Compound & Symmetry & Theory & Remark & Theoretical energy band gap [eV] & observed \\
\hline
SnPbLi2Br6 & R3 & HSE & - & 3.87 & - \\
Fr2SrNb2O7 & C2/m & r²SCAN & - & 2.22 & - \\
NbTa3Li4O12 & R3 & HSE & - & 5.21 & LiNb0.25Ta0.75O3 (alloy, R3c): band gap = 4.18 eV (diffuse reflectance) \\
ZrHf3S8 & R-3m & HSE & - & 1.70 & - \\
TaTeBr9 & P2_1/m & HSE & - & 2.76 & - \\
GdAmV2O8 & I-4m2 & HSE & - & 2.97 & - \\
ZrIn2F11 & Ibam & HSE & - & 3.02 & - \\
C9H12N6OS & P-1 & HSE & - & 4.26 & - \\
Ca4Mg[B4O6(OH)6](CO3)2 & C2/m & HSE & - & 6.74 & - \\
Sr7GeN6 & Pbcn & HSE & - & 2.15 & - \\
ZnLaTlTe3 & Cmcm & r2SCAN+rVV10 & - & 1.73 & - \\
Ba2H2Se & P-3m1 & HSE & - & 2.90 & - \\
BiNdNa2Te4 & P2/m & HSE & 4f levels left out & 1.85 & - \\
CuCrHfS4 & Imma & HSE & - & 1.10 & - \\
La2ZnGe2 & C2/m & HSE & - & 0.00 & - \\
CsCuGaF6 & Imma & HSE & - & 4.54 & - \\